DFT results

Calculations on ordered Ba0.5Ca1.5La (#123) with DFT-r2SCAN yield a unit-cell parameter a of 4.329 angstrom, a lattice parameter c of 14.25 angstrom, a volumetric mass density of 3.328 g/cm^3, a mean distance to the closest neighbouring atom of 3.806 angstrom and a La–neighbour distance averaged over the 14 closest atoms of 4.035 angstrom.
With DFT-HSE06, we obtain for AcRhH6 (R-3m) a unit-cell parameter a of 4.788 angstrom, a lattice parameter c of 12.09 angstrom, a volumetric mass density of 6.976 g/cm^3, a mean distance to the closest neighbouring atom of 1.766 angstrom, a minimum first-shell distance around Rh of 1.640 angstrom and a d_max from Rh to its first coordination shell of 1.640 angstrom.
With DFT-r2SCAN, we obtain for ordered Ge0.1Si0.9 (#44) a unit-cell parameter a of 3.862 angstrom, a lattice parameter b of 19.30 angstrom, a lattice parameter c of 5.459 angstrom, a volumetric mass density of 2.656 g/cm^3 and a mean distance to the closest neighbouring atom of 2.357 angstrom.
Calculations on chalcopyrite BCuS2 (uniaxially strained by -1% along [110]) with DFT-r2SCAN yield a unit-cell parameter a of 4.962 angstrom, a lattice parameter c of 9.091 angstrom, a volumetric mass density of 4.110 g/cm^3, a mean distance to the closest neighbouring atom of 2.021 angstrom, a minimum first-shell distance around S of 1.944 angstrom and a d_max from S to its first coordination shell of 1.950 angstrom. Experimentally, unstrained BCuS2 (I-42d) has a = 5.044, c = 8.947 Å (powder X-ray diffraction).
With DFT-r2SCAN, we obtain for LaPdPtY (#38) a unit-cell parameter a of 4.568 angstrom, a lattice parameter b of 3.843 angstrom, a lattice parameter c of 10.83 angstrom, a volumetric mass density of 9.248 g/cm^3 and a mean distance to the closest neighbouring atom of 2.973 angstrom.
With DFT-r2SCAN, we obtain for CaScZn4 (#47) (-1% (001) biaxial strain) a unit-cell parameter a of 3.305 angstrom, a lattice parameter b of 4.348 angstrom, a lattice parameter c of 7.735 angstrom, a volumetric mass density of 5.177 g/cm^3, a mean distance to the closest neighbouring atom of 2.665 angstrom and a minimum first-shell distance around Ca of 3.057 angstrom.
Calculations on NaSe (sodium diselenide) (#64) with DFT-PBEsol yield a unit-cell parameter a of 8.162 angstrom, a lattice parameter b of 8.607 angstrom, a lattice parameter c of 5.310 angstrom, a volumetric mass density of 3.631 g/cm^3 and a mean distance to the closest neighbouring atom of 2.728 angstrom. As measured, NaSe (Li2O2 type, P63/mmc) has a density of 3.35 g/cm³.
With DFT-r2SCAN, we obtain for ScAlN2 (P4/mmm) (+1.6% biaxial strain in the (001) plane) a unit-cell parameter a of 3.098 angstrom, a lattice parameter c of 4.279 angstrom, a volumetric mass density of 4.041 g/cm^3, a mean distance to the closest neighbouring atom of 2.139 angstrom, a minimum first-shell distance around N of 2.139 angstrom and a d_max from N to its first coordination shell of 2.191 angstrom.
Calculations on beta-aluminum titanate (-0.75% (100) biaxial strain) with DFT-r2SCAN yield a unit-cell parameter a of 3.615 angstrom, a lattice parameter b of 9.277 angstrom, a lattice parameter c of 9.598 angstrom, a volumetric mass density of 3.752 g/cm^3, a mean distance to the closest neighbouring atom of 1.847 angstrom and a minimum first-shell distance around O of 1.820 angstrom. In experiments on Al2TiO5 (orthorhombic pseudobrookite type, Cmcm), a = 3.593, b = 9.431, c = 9.637 Å (powder, 300 K, Cmcm setting, time-of-flight neutron diffraction, on the paper's own axes). In experiments on unstrained Al2TiO5 (Cmcm), the density is 3.73 g/cm³ (theoretical (X-ray) density).
Calculations on Ga3AlP4 (P-4m2) (-1.5% biaxial strain in the (001) plane) with DFT-r2SCAN yield a unit-cell parameter a of 3.803 angstrom, a lattice parameter c of 11.04 angstrom, a volumetric mass density of 3.745 g/cm^3, a mean distance to the closest neighbouring atom of 2.349 angstrom, a minimum first-shell distance around P of 2.347 angstrom and a d_max from P to its first coordination shell of 2.351 angstrom.
Calculations on Cd2HgTe3 (Cmc21) with DFT-r2SCAN yield a unit-cell parameter a of 13.90 angstrom, a lattice parameter b of 8.025 angstrom, a lattice parameter c of 7.607 angstrom, a volumetric mass density of 6.326 g/cm^3 and a mean distance to the closest neighbouring atom of 2.839 angstrom.
With DFT-r2SCAN, we obtain for AgGaSe2 (AGSe) (#115) (uniaxially strained by +2.4% along [110]) a unit-cell parameter a of 3.973 angstrom, a lattice parameter c of 6.317 angstrom, a volumetric mass density of 5.591 g/cm^3, a mean distance to the closest neighbouring atom of 2.492 angstrom, a minimum first-shell distance around Ag of 2.639 angstrom and a d_max from Ag to its first coordination shell of 2.639 angstrom. Measurements on unstrained AgGaSe2 (chalcopyrite, I-42d) find a density of 5.84 g/cm³ (X-ray).